First-principles data

At the HSE12s level, ZrVCu2Pb4 (P4mm) (remark: doubtful) shows a volume of 21.7 Å³ per atom.
At the SevenNet-0 (machine-learned potential) level, Pu4YCo3 (I4/mcm) (remark: doubtful: it relaxed to a cell whose proportions differ from the given one's by over 8%) shows a volume of 20.4 Å³ per atom.
According to GGA-PBEsol, Ba2Cu2PBiO (Cm) has a volume of 23.3 Å³ per atom.
At the MACE-MPA-0 (machine-learned potential) level, copper titanate (CuTiO3) (P-1) shows a volume of 11.2 Å³ per atom.
At the vdW-DF3-opt1 level, AuPF6 (Fm-3m) shows a volume of 17.4 Å³ per atom.
According to rVV10, CSe2 (P42/mnm) has a volume of 29.4 Å³ per atom.
Measurements on Bi2O3 (Pccn) find a volume of 17.62 Å³/atom (293 K, diffraction). At the CHGNet 0.3.0 (machine-learned potential) level, epsilon-bismuth oxide (remark: doubtful: it relaxed to a cell whose proportions differ from the given one's by over 8%) shows a volume of 20.2 Å³ per atom.
According to PET-MAD-S 1.6 (machine-learned potential), ordered Mg0.5Zn0.25Hg0.25Te (Pm) has a volume of 32.8 Å³ per atom.
In the lab, RbLuO2 (R-3m) shows a volume of 15.98 Å³/atom (diffraction). At the SevenNet-l3i5+D3(BJ) (machine-learned potential) level, RbLuO2 (R-3m) shows a volume of 16.1 Å³ per atom.
According to PET-MAD-S 1.6+D3(BJ) (machine-learned potential), arsenic trichloride (AsCl3) (R-3) (at 8 GPa) has a volume of 20.7 Å³ per atom.
At the WC level, Ba4Pt2AuZn (P-6m2) (+2.4% biaxial strain in the (11-20) plane) shows a volume of 36.6 Å³ per atom.
At the Stillinger-Weber (force field) level, ordered Cd0.8Zn0.2Se0.2Te0.8 (I-4m2) shows a volume of 31.5 Å³ per atom.
At the GGA-PBEsol level, ordered NbW0.25Mo0.75 (I4/mmm) (I4/mmm order with 42% unlike pairs) shows a volume of 16.3 Å³ per atom.
At the PET-MAD-S 1.6 (machine-learned potential) level, ordered Sn0.5Si0.5As (I-42d) shows a volume of 24.4 Å³ per atom.
According to GGA-PBEsol, Cs2NaNbOF5 (I4mm) (+1% uniaxial strain along [110]) has a volume of 16.9 Å³ per atom.
According to r²SCAN, zinc metagermanate ilmenite has a volume of 9.9 Å³ per atom.